Formula  Space group  Case  Functional  Remark  Result  experiment
YAl4Sn  F-43m  neutral Sn vacancy, 48-atom cell  MVS  -  density of states within about 0.4 eV of the Fermi level 0.524 states/eV per atom  -
La2Pd2Au3 intermetallic  C2/m  -  r²SCAN  -  lattice constant a 10.07 Å; lattice constant b 4.398 Å; lattice constant c 7.282 Å; density 11.83 g/cm³; mean distance to the nearest neighbour 2.864 Å; β of the conventional cell 109.8 °  -
Cu3AgBi2O8  P-1  -  HSE06  doubtful: it includes the strain energy of another functional's geometry  energy of mixing from Cu2BiO4 and Ag2BiO4 in the I41/a structure -16.89 meV/atom  -
AgAl3As2Se2  P-4m2  Sn dopant on an As site, 1 of 8 replaced  HSEsol  doubtful  net spin moment of the cell 0.998 μB  -
nickel rhodium fluoride NiRhF6  P312  -  r²SCAN  -  calculated band gap 0.17 eV  -
manganese gallium boride Mn2GaB2  Cmmm  -  SevenNet-l3i5 (machine-learned potential)  -  volume 9.3 Å³/atom  -
InGa2PAs2  Cm  Te dopant on an As site (next to 3 Ga and 1 In), 1 of 12 replaced  SOGGA  -  calculated widest gap near the Fermi level 0.290 eV; calculated gap between filled and empty levels 0.000 eV  -
indium germanide In2Ge  Fm-3m  (110) surface, film thickness 9.5 Å  PET-OMAD-S (machine-learned potential)  -  surface energy 0.38 J/m2  -
pseudobrookite-type aluminum titanate  -  Ni dopant on an Al site, 25% Ni substitution  PBEsol+SOC  -  net spin moment of the cell 1 μB; largest spin moment on one atom 0.720 μB; largest orbital moment on one atom, in size 0.078 μB  -
magnesium nitride  Ia-3  W dopant on a Mg site, 1 of 24 replaced  PBEsol  -  calculated widest gap near the Fermi level 1.050 eV; calculated gap between filled and empty levels 0.000 eV  undoped Mg3N2 (Ia-3): band gap 2.8 eV
Hf2TiC2  C2/m  (001) surface, 17.6 Å film  PBEsol  -  work function 2.95 eV  -
HfZrAsP (11-20) surface  P-3m1  film thickness 7.4 Å  PBEsol  -  surface energy 1.86 J/m2  -
CsKIn2Pb2  P4mm  neutral K vacancy, 24-atom cell  r²SCAN  doubtful  density of states within about 0.4 eV of the Fermi level 0.349 states/eV per atom  -
MoPt2-type WPt2  -  Ir dopant on a Pt site, 1 of 18 replaced  r²SCAN  -  density of states within about 0.4 eV of the Fermi level 0.492 states/eV per atom  -
Mg6Sn5Bi  C2/m  Zn substituting for Sn (site 3 of 3), 1 in 10  BEEF-vdW  doubtful: it includes the strain energy of another functional's geometry  substitution energy 0.13 eV  -
CaZnPb intermetallic  P6_3mc  -  r²SCAN  -  lattice constant a 4.725 Å; lattice constant c 7.694 Å; density 6.980 g/cm³; mean distance to the nearest neighbour 2.911 Å; shortest distance between two atoms 2.825 Å  -